DFT results

Q: What does PBEsol give for In4Ga2P3Bi3 [Pmm2, No. 25] (remark: without LO-TO splitting)?
A: The highest phonon wavenumber at q = 0 (without LO–TO splitting) is 305 cm^-1.

Task: estimate the HSE06 result for Ba2Cu2STeSe [Cm, No. 8] (under biaxial strain of +2% in the (001) plane).
Answer: V/N 26.8 Å^3/atom

Q: What does r²SCAN+D3(BJ) give for SnZr3SSe7 [P3m1, No. 156]?
A: The average electron effective mass is 0.48 m_0.

Q: What does HSE06+D3 give for copper(I) dicyanamide [Cmcm, No. 63] (under biaxial strain of +2% in the (010) plane)?
A: The V/N is 14.8 Å^3/atom.

Task: estimate the r²SCANh result for BP [P42/mnm].
Answer: theoretical band gap 1.03 eV
Measurements on BP (sphalerite) find a band gap of 2.1 eV (298 K, approximate).

Q: What does PBEsol+D3(BJ) give for ordered CuIn0.5Ga0.5Te2 [I-42m, No. 121]?
A: The V/N is 27.1 Å^3/atom.

Q: What does r²SCAN give for molybdenum diphosphide [C2/m, No. 12]?
A: The V/N is 14.6 Å^3/atom.

Q: What does MACE-MPA-0 (machine-learned potential) give for Rb2In2PbSn [P4mm, No. 99]?
A: The C44 is 5.85 GPa, the Poisson's ratio (Voigt–Reuss–Hill average) is 0.271, the longitudinal wave velocity of the polycrystalline aggregate is 2.078 km/s, the S-wave velocity of the polycrystalline material is 1.164 km/s and the Debye temperature from elastic constants is 114.6 K.

Q: What does PET-MAD-S 1.6 (machine-learned potential) give for InBAl6N8 [P3m1, No. 156] (remark: without LO-TO splitting)?
A: The highest phonon wavenumber at q = 0 (without LO–TO splitting) is 1138 cm^-1.

Q: What does PBEsol give for ordered PbS0.75Se0.25 [Pmmm, No. 47]?
A: The V/N is 26.4 Å^3/atom.

Q: What does r²SCAN give for Ba2FeWO6 double perovskite [Fm-3m, No. 225]?
A: The lattice parameter along the a axis is 8.094 Å, the mass per unit volume is 7.647 g/cm3 and the average nearest-neighbour interatomic distance is 2.144 Å.
As measured, it has a = 8.135 Å (diffraction).

Q: What does rSCAN give for Ti2WC2Si [P63mc, No. 186]?
A: The electronic density of states near the Fermi level (within about 0.4 eV) is 0.330 states/eV per atom.